Calculated properties

| Crystal | Space group | Case | Theory | Remark | Result | measured |
|---|---|---|---|---|---|---|
| vacancy-ordered double perovskite Rb2WCl6 | Fm-3m | - | PBE | - | volume 29 Å^3/atom | volume = 27.42 Å³/atom (293 K, diffraction) |
| wurtzite BeS | - | - | GW (G0W0@PBE) | - | calculated energy gap 5.0 eV | BeS (F-43m): band gap = 5.5 eV |
| TiMo2NiSi4 | Pm | -1% uniaxial strain along [100] | PBE | - | unit cell dimension a 4.722 Å; b 4.326 Å; unit cell dimension c 5.445 Å; density ρ 6.198 g/cm³; average nearest-neighbour interatomic distance 2.418 Å; smallest first-neighbour distance of nickel 2.312 Å | - |
| rock-salt VC | Fm-3m | +0.8% biaxial strain in the (001) plane | GFN1-xTB (tight binding) | - | volume 9 Å^3/atom | unstrained VC (Fm-3m): volume = 9.14 Å³/atom (diffraction) |
| wurtzite InN | - | - | PBE+D3(BJ) | - | volume 16 Å^3/atom | volume = 15.39 Å³/atom (diffraction) |
| intermetallic CuZn | Pm-3m | on the lattice of AgZn | r²SCAN | - | mean density of states in a window of roughly ±0.2 eV centred on EF 0.269 states/eV per atom; mean Fermi speed 13.63 10⁵ m/s | - |
| orthorhombic InS | Pnnm | - | LDA | - | B0 39 GPa | - |
| intermetallic FePtNi2 | Pmm2 | - | PBE | - | ΔHf -0.2 eV per atom | - |
| RbNiP3O9 | R3 | - | MACE-MPA-0 (machine-learned potential) | - | volume 16 Å^3/atom | - |
| RbAu3PI | P3m1 | - | PBEsol | doubtful | smallest first-neighbour distance of iodine 2.812 Å; longest I–X distance (X = first-shell neighbor) 2.812 Å | - |
| double perovskite Ba2CaOsO6 | - | +0.75% biaxial strain in the (111) plane | PET-OMat-S (machine-learned potential) | - | volume 15 Å^3/atom | unstrained Ba2CaOsO6 (Fm-3m): volume = 14.60 Å³/atom (diffraction) |
| Li3PS4 | I-42m | at 5 GPa | HSE06@PBE | - | calculated direct gap Eg,dir 3.946 eV | - |
| intermetallic NbNi9Ga2 | P4/mmm | - | PET-OMat-S (machine-learned potential) | - | G_Hill 89.65 GPa; Hill Young's modulus EH 232.4 GPa; second-order elastic constant C11 274.5 GPa; second-order elastic constant C12 146.2 GPa; second-order elastic constant C13 151.8 GPa; second-order elastic constant C33 260.8 GPa | - |
| SbAsSeTe2 | - | sheet | HSE06 | doubtful | VBM depth below vacuum 5.0 eV | - |
| 21R-SiC | R3m | - | GFN1-xTB (tight binding) | - | calculated direct gap Eg,dir 2.941 eV | SiC (cubic, F-43m): smallest direct gap = 6.0 eV (300 K) |
| CsKI2 | P-3m1 | - | MACE-MPA-0 (machine-learned potential) | - | G_Hill 5.28 GPa; Hill Young's modulus EH 13.39 GPa; second-order elastic constant C11 14.25 GPa; second-order elastic constant C12 6.03 GPa; second-order elastic constant C13 6.63 GPa; second-order elastic constant C33 21.50 GPa | - |